First-principles data

AlGaS3 (aluminum gallium sulfide) (No. 25) by HSE -> theoretical smallest direct gap 2.870 eV, hole mass (harmonic mean over directions) 1.027 m_e
CsYHgSe3 (cesium yttrium mercury selenide) (No. 63), uniaxial [010] strain of +0.75% by evGW0@r²SCAN -> theoretical smallest direct gap 2.709 eV; vs experiment: unstrained CsYHgSe3 (orthorhombic, Cmcm): optical gap 2.54 eV (single crystal, (001) face)
Y3Se2 (yttrium selenide) (No. 166) by r²SCAN -> formation energy -1.63 eV/atom
Mo3InO9 (molybdenum indium oxide) (No. 183), +3.6% [0001] uniaxial strain, lateral dimensions fixed by r²SCAN-L -> density of states within about 0.4 eV of the Fermi level 0.219 states/eV per atom, spin polarisation near the Fermi level 60.74 %, largest spin moment on one atom 0.314 μB
HfSnSe4 (hafnium tin selenide) (No. 164), (0001) in-plane biaxial strain of +2%, no out-of-plane cell relaxation by GW (G₀W₀@PBE) -> theoretical band gap 1.10 eV
CoNi2Ge4 (cobalt nickel germanide) (No. 166) by r²SCAN -> formation energy -0.12 eV/atom
RuTiTaO6 (ruthenium titanium tantalum oxide) (No. 102) by PBEsol+SOC -> density of states within about 0.4 eV of the Fermi level 0.355 states/eV per atom, largest spin moment on one atom 0.743 μB, largest orbital moment on one atom, in size 0.044 μB
MoTiSiC3 (No. 156) by MS-PBEl -> theoretical band gap 0.00 eV
Li2In2SiS6 (Cc) by r²SCAN+D3(BJ)-ATM -> theoretical band gap 2.64 eV; vs experiment: band gap 3.61 eV (powder)
Mn2GeIn (No. 123) by r²SCAN (remark: doubtful: it includes the strain energy of another functional's geometry) -> formation energy 0.17 eV/atom
NbV5 (P-3m1) by HSE (remark: doubtful: it includes the strain energy of another functional's geometry) -> formation energy 0.04 eV/atom
Co-Ni-Pd compound Co3Ni3Pd2 (No. 47) by GGA-PBEsol -> net magnetic moment 1.02 μB/atom
Mo-Rh-Pt-Ni compound Mo4RhPt2Ni (No. 38) by TM -> density of states within about 0.2 eV of the Fermi level 1.010 states/eV per atom
Mg3CdHfO6 (magnesium cadmium hafnium oxide) (No. 160) by PET-OMat-S (machine-learned potential) (remark: without LO-TO splitting) -> highest zone-center phonon frequency 661 cm-1
CuInSe2 (copper indium selenide) (No. 166), +1.5% (0001) biaxial strain by MACE-MPA-0 (machine-learned potential) -> energy relative to the unstrained cell 3.264 meV/atom, mean in-plane stress, positive in tension 1.650 GPa
CoPtAg2Al4 (P4mm) by GGA-PBEsol -> net magnetic moment 0.08 μB/atom
ordered In0.6Al0.3Ga0.1P (No. 6) by r²SCANh -> theoretical band gap 1.99 eV
Ca2Si3O8 (No. 12), +1% (001) biaxial strain by GLLB-SC -> theoretical band gap 8.19 eV
Cu2Zn2F7 (copper zinc fluoride) (No. 12) by HSE -> net magnetic moment 0.09 μB/atom
Mg-Zn-Al compound Mg2ZnAl (No. 6) by MACE-MPA-0 (machine-learned potential) -> volume 19.1 Å³/atom
bronze-phase TiO2, uniaxial [100] strain of +0.5% by GFN1-xTB (tight binding) (remark: doubtful) -> mean electron effective mass 2.46 m_e; vs experiment: unstrained TiO2 (anatase, I41/amd): electron mass 1 m_e (smallest effective mass, slightly oxygen-deficient)
Au2HgSiSe3Te (Cm) by GGA-PBEsol -> density 8.131 g/cm³, mean distance to the nearest neighbour 2.445 Å, lattice constant a 8.911 Å, lattice constant b 8.430 Å, lattice constant c 6.965 Å, β of the conventional cell 129.6 °
Pd6MnNiS8 (P2/m), +1% uniaxial strain along [100] by r²SCAN -> volume 17.3 Å³/atom
Cs2MnF6 (cesium manganese fluoride) (No. 164), (0001) in-plane biaxial strain of +2%, no out-of-plane cell relaxation by GGA-PBEsol -> net magnetic moment 0.33 μB/atom